Computed values

* Pd5Al3 in Pbam, No. 55, cadmium substitutional on palladium (Cd_Pd) (next to 6 Al and 7 Pd), 1 in 20: v2-sregTM D(E) averaged from about 0.4 eV below to about 0.4 eV above E_F 0.348 states/eV per atom
* Sc4PdNi2Zn in R-3m, No. 166: HSE computed band gap 0.00 eV
* Mg2Sn2GeO8 in C2, No. 5: MACE-MPA-0+D3(BJ) (machine-learned potential) bulk modulus B 129 GPa
* Rb2NaZrOF5 in I4mm, No. 107, neutral sodium-on-rubidium antisite defect (Na_Rb), 30-atom cell, from the pure elements: MS1 E_f 0.63 eV
* SrLa2S2F4 in I4/mmm, No. 139, tellurium substitutional on sulfur (Te_S), 1 in 8: HSE computed widest band gap in the vicinity of the Fermi level 2.357 eV, computed E_LUMO − E_HOMO 2.357 eV
* NiCu5 in P-3m1, No. 164: GGA-PBEsol E_f 0.00 eV per atom
* Ni5SnGe in P4/mmm, Si substituting for Ge, 1 in 4: N12 energy of substitution -0.72 eV
* WCo4NiSi9 in R3m, neutral Si vacancy (site 5 of 9), 45-atom cell, from the pure elements: AM05 (remark: doubtful: it includes the strain energy of another functional's geometry) E_f 2.93 eV
* Ag2PbSnCl6 in R3, No. 146, zinc substitutional on silver (Zn_Ag) (site 2 of 2), 25% Zn: TASK computed widest band gap in the vicinity of the Fermi level 3.140 eV, computed E_LUMO − E_HOMO 0.240 eV
* RbK3C4O4 in Amm2, No. 38: r²SCAN E_f -0.97 eV per atom
* La4Ag2As4SO in Cm, No. 8: HSE computed band gap 0.63 eV
* ZrIn3 in I4/mmm, (100) surface, 4.2 Å film: r²SCAN ⟨d_NN⟩ 2.945 Å, distance between the top and bottom atomic planes of the slab 2.707 Å, min. internuclear distance 2.932 Å
* Zr3In2Al in P4/mmm, No. 123: r²SCAN+SOC D(E) averaged from about 0.4 eV below to about 0.4 eV above E_F 0.632 states/eV per atom
* InAl7N8 in Cm, No. 8, neutral missing aluminum atom (v_Al) (site 2 of 5), 32-atom cell: revPBE0 computed E_LUMO − E_HOMO 2.107 eV, total magnetization of the cell 1 Bohr magnetons, maximum atom-resolved spin moment 0.548 Bohr magnetons
* Pt2Sn5 in R-3m: GGA-PBEsol E_f -0.37 eV per atom
* RuCuAl3 in I4mm, neutral H interstitial, 25-atom cell: r²SCAN D(E) averaged from about 0.4 eV below to about 0.4 eV above E_F 0.291 states/eV per atom
* InGaZnO4 in Cmcm, No. 63, lead substitutional on gallium (Pb_Ga), 1 in 4: r²SCAN unit-cell edge length a 5.826 Å, b-axis length 9.148 Å, c lattice constant 6.497 Å, doped-site bond distance d_avg, averaged over the 4 nearest neighbours 2.160 Å, volumetric strain based on volume per atom 3.872 %
* NaLi2Sc6Nb3N12 in Fmm2, No. 42: HSE E_f -1.51 eV per atom
* Fe4Rh4Ni5 in P-1, No. 2, neutral missing rhodium atom (v_Rh), 26-atom cell, from the pure elements: HSE (remark: doubtful: it includes the strain energy of another functional's geometry) E_f 1.80 eV
* HfNb5Mn4Ru2 in I4mm, No. 107, close pair: LDA (remark: doubtful: it includes the strain energy of another functional's geometry) pair interaction energy E_int (negative values indicate attraction) -0.266 eV
* Y2ScInN4 in C2/m, No. 12, magnesium substitutional on indium (Mg_In), 1 in 4: TM (remark: doubtful: it includes the strain energy of another functional's geometry) energy of substitution -0.55 eV
* Fe3Co3Ni2 in Fmmm, No. 69: N12 volume per atom 10.7 Å3/atom
* VGaO2(11-20) in R-3m, No. 166, 4.1 Å film: r²SCAN+rVV10 work function 3.68 eV
* HfTa2Al2(100) in P4/mbm, No. 127, 10.7 Å film: BLYP D(E) averaged from about 0.2 eV below to about 0.2 eV above E_F 0.974 states/eV per atom
* Nb6NiAu in Pm-3, Co substituting for Ni, 1 in 4: GGA-PBEsol D(E) averaged from about 0.4 eV below to about 0.4 eV above E_F 1.151 states/eV per atom
* NaAg3S2 in Fd-3m, No. 227, gold substitutional on silver (Au_Ag), 1 in 12: LDA (remark: doubtful: it includes the strain energy of another functional's geometry) energy of substitution 0.22 eV
* CrIr5 in P4/mmm, No. 123: PET-OMat-S (machine-learned potential) G_H 196.4 GPa, polycrystalline Young's modulus (Hill) 487.3 GPa, C11 618.9 GPa, C12 113.5 GPa, C13 207.3 GPa, C33 521.6 GPa
* Sc3Pt2Ag3(10-10) in P-62m, No. 189, 18.8 Å film: SG4 (remark: doubtful: it includes the strain energy of another functional's geometry) surface energy per unit area 1.87 J/m^2
* 3R-WS2, two-dimensional (2D) nanosheet, 2 layers: GW (G₀W₀@r²SCAN) computed E_g^dir 2.598 eV [expt.: bulk WS2 (3R, R3m): smallest direct gap 2.06 eV (77 K, A exciton transition energy, exciton binding not added)]
* MoTe2 in P-6m2, No. 187, two-dimensional (2D) nanosheet, 2 layers: HSE EA 3.70 eV [expt.: MoTe2 (P63/mmc): electron affinity 4.14 eV (film, 5.6 nm, UPS valence edge combined with the Tauc gap)]
* Cs2MgBr4 in I4/mmm, No. 139: r²SCAN E_f -2.04 eV per atom
* delafossite YCuO2 in R-3m, No. 166, phosphorus substitutional on oxygen (P_O), 1 in 26: r²SCAN+rVV10 computed widest band gap in the vicinity of the Fermi level 2.032 eV, computed E_LUMO − E_HOMO 0.000 eV [expt.: undoped YCuO2 (phase not stated): optical gap 3.5 eV]